Calculations on DyV2B2 in Fddd with PBE yield a volume of 14.5 Å³/atom.
With LDA, we obtain for GeScSbS4 in R3m a volume of 20.5 Å³/atom.
With PBEsol+D3, we obtain for MgZn3S2Se2 in P3m1 a volume of 21.1 Å³/atom.
With r2SCAN+rVV10, we obtain for PdO8ICl in R3 a volume of 14.2 Å³/atom.
Calculations on TaIrO4 in Cmmm with r²SCAN yield a volume of 11.3 Å³/atom.
Calculations on MgZn2O3 in Cm (+2.4% isotropic strain within the (100) plane) with rigid-ion Morse (force field) yield a volume of 12.0 Å³/atom.
With PBE, we obtain for wurtzite InP in P63mc a volume of 26.3 Å³/atom. As measured, InP (F-43m) has a volume of 25.27 Å³/atom (diffraction).
With PBE, we obtain for Mn2GaAl2Ge in P4mm a volume of 15.0 Å³/atom.